{"formula": "tetragonal BaO2", "case": "[110] axis strained uniaxially by -1.5%", "xc": "PBEsol+D3(BJ)", "strain energy per atom [meV/atom]": 2.002, "applied uniaxial stress (σ > 0 for tension) [GPa]": -2.580}
{"formula": "scheelite-type BaWO4", "sg": "I41/a", "case": "(001) plane strained biaxially by -3%", "xc": "DFT-r2SCAN", "lowest optical phonon frequency at Γ (imaginary shown as negative) [1/cm]": 56.56, "average high-frequency dielectric constant": 3.315, "polarization-averaged long-wavelength refractive index": 1.821, "birefringence Δn (ne − no)": 0.002, "observed": "unstrained BaWO4 (I41/a): refractive index 1.84"}
{"formula": "BaAuP", "sg": "I41md", "case": "with the lattice vectors of BaAgP", "xc": "DFT-PBEsol", "average DOS within approximately ±0.2 eV of the Fermi level [states/eV per atom]": 0.081}
{"formula": "BaAgC2", "sg": "P4/mmm", "xc": "SevenNet-l3i5 (machine-learned potential)", "lowest optical phonon frequency at Γ (imaginary shown as negative) [1/cm]": -152.2}
{"formula": "SrPt2GaAl", "sg": "I-4m2", "xc": "MACE-MPA-0 (machine-learned potential)", "bulk modulus K [GPa]": 81}
{"formula": "CaZn3O4", "sg": "R3m", "xc": "DFT (LDA)", "mh* (harmonic average over directions) [m_0]": 1.000}
{"formula": "Ca2Ni3Sn", "sg": "R-3m", "xc": "SevenNet-l3i5 (machine-learned potential)", "formation energy from the elements [eV/atom]": -0.31}
{"formula": "Sr4Pd4SbAs3", "sg": "Imm2", "xc": "r²SCAN+rVV10", "formation energy from the elements [eV/atom]": -1.05}
{"formula": "GeSi2", "sg": "I-4m2", "case": "(001) plane strained biaxially by -3%", "xc": "DFT-r2SCAN", "computed band-gap energy [eV]": 0.38}
{"formula": "AgSn2", "sg": "Fm-3m", "case": "(111) plane strained biaxially by -0.8%", "xc": "DFT-HSE06", "remark": "without LO-TO splitting", "maximum zone-center phonon frequency (no LO-TO splitting) [1/cm]": 118}
{"formula": "Ge3Sc2Se2Te4", "sg": "R3m", "xc": "r²SCAN+rVV10", "average DOS within approximately ±0.4 eV of the Fermi level [states/eV per atom]": 0.189}
{"formula": "ordered In0.4Al0.6As", "sg": "R-3m", "xc": "DFT-r2SCAN", "atomic volume [A^3/atom]": 20.1}
{"formula": "Au2Ni3Sn2", "sg": "R-3m", "xc": "DFT-HSE06", "atomic volume [A^3/atom]": 15.6}
{"formula": "CuPd2In3", "sg": "P4/mmm", "xc": "DFT-PBEsol", "average DOS within approximately ±0.2 eV of the Fermi level [states/eV per atom]": 0.330, "direction-averaged ωp [eV]": 6.511, "ħω_p,ab [eV]": 6.982, "bare c-axis plasma frequency ωp,c [eV]": 5.446, "bulk resistivity × MFP, directional mean [10⁻¹⁶ Ω m²]": 11.61, "basal-plane ρλ [10⁻¹⁶ Ω m²]": 10.46}
{"formula": "Mg2AgGaSe4", "sg": "I-42m", "case": "sheared by +2.25% between the [100] and [001] axes", "xc": "DFT-r2SCAN", "mean nearest-neighbour distance [Å]": 2.484, "shortest Mg–neighbor distance in the first coordination shell [Å]": 2.565, "longest Mg–neighbour distance in the first coordination sphere [Å]": 2.575}
{"formula": "AgInZrSe3", "sg": "P21/m", "xc": "DFT-PBEsol", "shear modulus (VRH average) [GPa]": 20.65, "E_Hill [GPa]": 52.32, "ω_max(Γ) of the simulation cell [1/cm]": 230.1, "ν_VRH": 0.267, "longitudinal wave speed cL in a polycrystal [km/s]": 3.200, "aggregate shear-wave velocity VS [km/s]": 1.804}